Calculated properties

We ran PET-MAD-S 1.6+D3(BJ) (machine-learned potential) on Ba6S5 (space group C2/m) and found that its polycrystalline shear modulus in the Voigt-Reuss-Hill approximation is 22.73 GPa, its Young's modulus (Voigt–Reuss–Hill average) is 57.53 GPa, its νH is 0.265, its isotropic aggregate VP is 4.097 km/s, its polycrystalline shear wave velocity is 2.316 km/s and its Debye temperature (elastic) is 234.3 K.
When SrNiGa3 (space group I4mm) is calculated with hybrid DFT (HSE06), the formation enthalpy is -0.4 eV per atom.
We ran DFT (PBEsol) on alpha-SnS (-2.4% (010) biaxial strain) (remark: doubtful: it relaxed to a cell whose proportions differ from the given one's by over 8%) and found that its volume per atom is 23 Å3/atom. Experimentally, unstrained SnS (Pnma) has a volume of 24.31 Å³/atom (diffraction).
We ran TM on BaCaAu4Si4 (space group Cmmm) and found that its volume per atom is 20 Å3/atom.
When rhombohedral RbK2LaI6 (space group R3) is calculated with M05, the calculated direct band gap is 5.718 eV.
We ran AM05 on orthorhombic VIrRhZn (space group Imm2) and found that its DOS near EF (about ±0.4 eV) is 0.719 states/eV per atom.
We ran rev-vdW-DF2 on Cs2AcLaSe2S2 (space group P2/m) and found that its ΔE_mix vs. P2/m Cs2AcLaS4 and P2/m Cs2AcLaSe4 is 13.58 meV/atom.
We ran DFT (PBEsol) on zinc blende CdTe (space group F-43m) and found that its polycrystalline shear modulus in the Voigt-Reuss-Hill approximation is 14.03 GPa, its Young's modulus (Voigt–Reuss–Hill average) is 37.84 GPa, its second-order elastic constant C11 is 52.95 GPa, its second-order elastic constant C12 is 35.96 GPa and its second-order elastic constant C44 is 19.64 GPa. In experiments on it, the shear modulus is 13.9 GPa (polycrystal), the Young's modulus is 38.4 GPa, the C11 is 53.5 GPa (300 K), the C12 is 36.5 GPa (zinc blende) and the C44 is 20.4 GPa (cubic).
When trigonal ordered CGe0.5Si2.5 (space group P3m1) is calculated with DFT (PBEsol), the formation enthalpy is 0.3 eV per atom.
We ran DFT (r2SCAN) on tetragonal LiCdPS4 (space group I-4) and found that its minimum optical phonon frequency ω_min at the Γ point (imaginary modes negative) is 61.06 1/cm, its mean high-frequency relative permittivity is 4.328, its long-wavelength refractive index n∞ averaged over polarisation directions is 2.080 and its birefringence Δn (ne − no) is 0.011.
When rhombohedral La2IrTe (space group R-3m) is calculated with HSE03, the calculated VBM–CBM gap is 0.0 eV.
We ran HSE12s on rhombohedral Hg7S2Se3Te2 (space group R3m) (in the Cd7S2Se3Te2 lattice) and found that its calculated VBM–CBM gap is 0.0 eV.
When orthorhombic ScTi2N3 (space group Immm) is calculated with DFT-LDA, the DOS near EF (about ±0.2 eV) is 0.351 states/eV per atom.
We ran HSEsol on antiperovskite La3InN and found that its DOS near EF (about ±0.4 eV) is 0.361 states/eV per atom.
When orthorhombic Al2Ir (space group Pmmm) is calculated with DFT (r2SCAN), the volume per atom is 14 Å3/atom.
When monoclinic FrPtCl5F (space group Cm) is calculated with optB88-vdW (remark: doubtful: it includes the strain energy of another functional's geometry), the ΔE_mix vs. R-3m FrPtF6 and R-3m FrPtCl6 is -9.832 meV/atom.
We ran MS-PBEl on orthorhombic Ca4Bi6O13 (space group Amm2) and found that its calculated VBM–CBM gap is 2.0 eV. Experiment gives Ca4Bi6O13 (Amm2) a band gap of 2.82 eV (powder, diffuse reflectance).
We ran PET-OMat-S (machine-learned potential) on orthorhombic CaZnAuAl (space group Cmc21) (remark: without LO-TO splitting) and found that its maximum zone-center phonon frequency (no LO-TO splitting) is 261 1/cm.
When trigonal Ga6As5N (space group P31m) is calculated with SOGGA, the isotropic aggregate VP is 5.080 km/s, the polycrystalline shear wave velocity is 2.869 km/s and the Debye temperature (elastic) is 349.5 K.
We ran PBEsol+SOC on Ta2V3C2N3 (space group P-6m2) and found that its DOS near EF (about ±0.2 eV) is 0.521 states/eV per atom.
When tetragonal YTi2InC (space group P4/mmm) (in the ScTi2InC lattice) is calculated with hybrid DFT (HSE06), the calculated VBM–CBM gap is 0.0 eV.
We ran WC on tetragonal K2CdSnS4 (space group I-4) (remark: doubtful: it includes the strain energy of another functional's geometry) and found that its formation enthalpy is -0.9 eV per atom.
When MnP-type NiSi (space group Pnma) (+2% biaxial strain in the (100) plane) is calculated with DFT-LDA (remark: doubtful), the E_strained − E_unstrained is 8.520 meV/atom.
When trigonal CdIr2Sn2 (space group P-3m1) (biaxially strained by +3% in the (0001) plane, cell otherwise fixed) is calculated with HISS, the minimum optical phonon frequency ω_min at the Γ point (imaginary modes negative) is 65.48 1/cm.
We ran r2SCAN+D3(BJ) on MgTi2Cu3 (space group P4/mmm) (on the lattice of MgTi2Pd3) and found that its DOS near EF (about ±0.2 eV) is 0.721 states/eV per atom, its spin polarization near the Fermi level is 13.35 % and its largest single-site spin moment (m_max) is 0.767 Bohr magnetons.
When trigonal SnMn2S6 (space group P-3m1) (in the TiMn2S6 lattice) is calculated with rVV10, the DOS near EF (about ±0.2 eV) is 0.233 states/eV per atom, the spin polarization near the Fermi level is -56.51 % and the largest single-site spin moment (m_max) is 2.828 Bohr magnetons.
When tetragonal Ti2VPt (space group P4/mmm) is calculated with DFT (r2SCAN), the DOS near EF (about ±0.2 eV) is 0.864 states/eV per atom, the average Fermi velocity is 3.663 10⁵ m/s, the direction-averaged Drude plasma frequency is 5.206 eV, the Drude ħω_p (ab-plane component) is 5.737 eV, the c-axis Drude plasma frequency is 3.937 eV and the mean ρ0 × λ over crystal directions is 8.376 10⁻¹⁶ Ω m².
When trigonal HfZrTiS6 (space group P3m1) (+1.5% uniaxial strain parallel to [11-20]) is calculated with rVV10 (remark: doubtful: the cells may differ in a second way, such as a distortion that only some of them made, so their differences needn't come from the stated change), the avg. NN distance rNN is 2.514 Å, the smallest first-neighbour distance of titanium is 2.405 Å and the d_max from Ti to its first coordination shell is 2.565 Å.
We ran DFT (r2SCAN) on monoclinic Ti4Co7Ni (space group P2/m) (external pressure of 10 GPa) and found that its unit-cell parameter a is 4.590 Å, its cell parameter along the b axis is 4.600 Å, its lattice constant c is 6.497 Å, its density is 8.022 g cm⁻³, its avg. NN distance rNN is 2.419 Å and its smallest first-neighbour distance of titanium is 2.680 Å.
We ran BLYP on monoclinic Cu2CdIn2Se3S2 (space group Cm) (remark: doubtful: it includes the strain energy of another functional's geometry) and found that its formation enthalpy is -0.5 eV per atom.
When cubic RuPdZnGa (space group F-43m) is calculated with mBEEF, the DOS near EF (about ±0.2 eV) is 0.309 states/eV per atom and the average Fermi velocity is 7.106 10⁵ m/s.
When tetragonal WRu4Al3 (space group I4/mmm) (-0.75% uniaxial strain parallel to [100]) is calculated with MACE-MPA-0 (machine-learned potential), the minimum optical phonon frequency ω_min at the Γ point (imaginary modes negative) is 116.8 1/cm.